Computed values

| Crystal | Symmetry | System | Method | Remark | Theoretical band gap [eV] | experimental value |
|---|---|---|---|---|---|---|
| NaMoCl6 | R-3 | - | PBEsol+SOC | - | 0.00 | - |
| Pr2Zr2O5S2 | I4/mmm | - | HSE06 | doubtful | 2.97 | - |
| MgCd3F8 | Immm | - | HSE06 | - | 5.56 | - |
| MgTiRhTl | F-43m | - | HSE06 | - | 0.73 | - |
| Ru2Al3 | I4/mmm | - | optB88-vdW | - | 0.00 | - |
| Hf3PtS3Se5 | P3m1 | under biaxial strain of +2% in the (0001) plane, other dimensions fixed | HSE06 | - | 0.99 | - |
| Sn2Ge3SiN8 | R3m | +1.5% axial strain in the [0001] direction | HSE06 | - | 2.61 | - |
| Mg2Pd2Sn | Immm | - | HISS | - | 0.00 | - |
| InAl3N4 | Amm2 | under biaxial strain of +1.5% in the (001) plane | vdW-DF2 | - | 2.33 | - |
| Mg2CdHgZn2Te6 | P2 | - | r2SCANh | - | 1.26 | - |
| In3AlP3As | Amm2 | under biaxial strain of -2.4% in the (010) plane | PBEsol | - | 0.88 | - |
| Ga3AlN3P | R3m | under biaxial strain of +1% in the (0001) plane | PBEsol+SOC | - | 0.30 | - |
| NbNiCuAl | F-43m | - | PBEsol | - | 0.00 | - |
| wurtzite GaN | P63mc | -2.4% uniaxial strain along [1-100] | N12-SX | - | 3.40 | unstrained GaN (wurtzite, P63mc): band gap 3.4 eV (at Γ) |
| CsRbAuBi | Ama2 | - | CAM-B3LYP | - | 3.55 | - |
| Al5PSb4 | I-4 | under biaxial strain of +2.4% in the (001) plane | EV93 | - | 1.38 | - |
| Y2AlInO6 | Cm | -1% biaxial strain in the (100) plane | N12-SX | - | 4.70 | - |
| MgZn4S3Se2 | R3m | in the CdZn4S3Se2 lattice | PBEsol | - | 1.45 | - |
| TiHfPtSe6 | P312 | - | HSE03 | - | 0.76 | - |
| Pb2Sn2HgS5 | Cm | - | r2SCAN | - | 0.80 | - |
| PdNiO2 | R-3m | under biaxial strain of -1% in the (0001) plane | r2SCAN | - | 0.00 | - |
| Cs4Cu3AgPo4 | I-42m | - | PBEsol | doubtful: the gap is so narrow that the bands may be crossed or inverted | 0.14 | - |
| rhombohedral perovskite KNbO3 | - | - | TASK | - | 3.39 | - |
| NiAu3 | P4/mmm | - | HSE12s | - | 0.00 | - |
| TaRhNiCu | I-4m2 | - | HSE12s | - | 0.00 | - |
| zinc-blende ZnSe | F-43m | +1.5% axial strain in the [111] direction | DSH | - | 2.74 | unstrained ZnSe (zincblende, F-43m): band gap 2.67 eV |
| rutile SnO2 | P4_2/mnm | - | evGW0@r2SCAN | - | 3.17 | band gap 3.6 eV (300 K, optical) |
| K5AuO2Te | P4/mmm | - | HSE06 | - | 2.47 | - |
| LiBeAs | P4/nmm | -1.5% biaxial strain in the (100) plane | r2SCAN+D3(BJ) | - | 1.27 | - |
| Ga4AlN5 | I-4 | - | HSE06 | - | 3.50 | Al0.2Ga0.8N (alloy, wurtzite, P63mc): band gap 3.88 eV (film, 295 K, optical transmission) |
| Cu2SnS3 | Imm2 | under biaxial strain of +2% in the (001) plane | HISS | doubtful | 1.09 | - |
| Cs4Sr4P2BiAs | I4mm | - | HSE06 | - | 1.61 | - |